DFT results

- baddeleyite-type TiO2 (space group No. 14): DD-r²SCANH calculated lowest direct band-gap energy E_dir 4.047 eV; vs measured: TiO2 (anatase, I41/amd): smallest direct gap = 3.98 eV (experiment quoted from earlier work)